{"compound": "corundum-type vanadium trioxide", "space_group": "R-3c", "method": "vdW-DF2", "remark": "in its own antiferromagnetic order", "net magnetic moment [μB/atom]": 0.00}
{"compound": "cubic barium titanium oxide", "space_group": "Pm-3m", "method": "PET-OMat (a learned potential that was trained on PBE), at its own relaxed structure and not DFT's", "volume [Å³/atom]": 13.1, "observed": "volume 12.86 Å³/atom (diffraction)"}
{"compound": "triclinic copper(II) tungstate", "space_group": "P-1", "system": "single point on the r2SCAN geometry", "method": "GLLB-SC", "calculated least direct gap [eV]": 1.95}
{"compound": "chalcopyrite cadmium silicon diarsenide", "space_group": "I-42d", "system": "single point on the r2SCAN geometry", "method": "DD-RSH-CAM with spin-orbit coupling", "calculated band gap [eV]": 1.46, "observed": "band gap 1.6 eV"}
{"compound": "chalcopyrite zinc germanium diarsenide", "method": "HSE06", "formation energy [eV/atom]": -0.23, "observed": "formation enthalpy -73.2 kJ/mol"}
{"compound": "AgYbGe", "space_group": "P-62m", "method": "r2SCAN", "net magnetic moment [μB/atom]": 0.14}
{"compound": "skutterudite cobalt triarsenide", "method": "HSE06", "calculated band gap [eV]": 0.49, "observed": "band gap 0.18 eV (skutterudite, polycrystal, hot-pressed, resistivity)"}
{"compound": "tolbachite (cupric chloride)", "method": "vdW-DF-cx", "formation energy [eV/atom]": -0.63, "observed": "formation enthalpy -218 kJ/mol (298 K)"}
{"compound": "Cd3Cs2Te4", "space_group": "Ibam", "method": "BEEF-vdW", "volume [Å³/atom]": 41.7, "observed": "volume 37.08 Å³/atom (diffraction)"}
{"compound": "B-type samarium(III) oxide", "method": "BLYP", "lattice constant a [Å]": 14.639, "lattice constant b [Å]": 3.655, "lattice constant c [Å]": 9.010, "cell angle β [degrees]": 100.53, "observed": "a = 14.16, b = 3.621, c = 8.84 Å (powder X-ray diffraction, on the paper's own axes)"}
{"compound": "Ta4CaO11", "space_group": "P6322", "method": "r²SCAN+D3", "formation energy [eV/atom]": -3.23}
{"compound": "Hg3AsS4Br", "space_group": "P63mc", "method": "PBEsol", "volume [Å³/atom]": 24.8}
{"compound": "haydeeite (Cu3MgO6H6Cl2)", "method": "PBEsol", "spin moment of Cu [μB]": 0.60}
{"compound": "orthorhombic perovskite terbium scandate", "method": "revPBE", "formation energy [eV/atom]": -3.35}
{"compound": "L21 GaVNi2", "method": "HSE06", "spin moment of Ni [μB]": 0.91, "spin moment of V [μB]": 2.03}
{"compound": "CuAlTe2", "space_group": "I-42d", "method": "PBE", "calculated least direct gap [eV]": 1.00, "observed": "band gap 2.06 eV"}
{"compound": "olivine ZnTm2S4", "method": "r²SCAN+D4", "formation energy [eV/atom]": -2.00}
{"compound": "Cs2W3O12Te", "space_group": "P63", "method": "PBEsol", "elastic constant C33 [GPa]": 47.2, "elastic constant C44 [GPa]": 15.7, "elastic constant C66 [GPa]": 49.1}
{"compound": "Lu7CsS11", "space_group": "Cmce", "system": "structure from r2SCAN with the rVV10 vdW correction", "method": "r²SCAN+rVV10 with independent particles and HSE06's gap, where absorption reaches 1 per μm", "remark": "by direct transitions alone, 0.49 eV above the indirect gap", "calculated optical gap [eV]": 3.28}
{"compound": "V2AlC MAX phase", "space_group": "P63/mmc", "method": "AM05", "lattice constant a [Å]": 2.875, "lattice constant c [Å]": 13.040, "observed": "a = 2.913, c = 13.14 Å (H phase (Cr2AlC type))"}
{"compound": "tetragonal caesium superoxide", "method": "r2SCAN", "formation energy [eV/atom]": -0.94, "observed": "formation enthalpy -70.5 kcal/mol, or -1.02 eV/atom (298 K)"}
{"compound": "Sb2O5 (diantimony pentoxide)", "space_group": "C2/c", "method": "HSE06, corrected for spin-orbit coupling", "calculated band gap [eV]": 2.44, "observed": "Sb2O5 (phase not stated): band gap 3.0 eV (anodic passive film on the metal)"}
{"compound": "marcasite-type ruthenium diantimonide", "method": "BLYP", "calculated band gap [eV]": 0.07, "observed": "band gap 0.3 eV (powder, 300 K, thermal activation of conductivity)"}
{"compound": "VNaSi2O6", "space_group": "C2/c", "method": "r2SCAN", "volume [Å³/atom]": 10.7, "observed": "volume 10.67 Å³/atom (diffraction)"}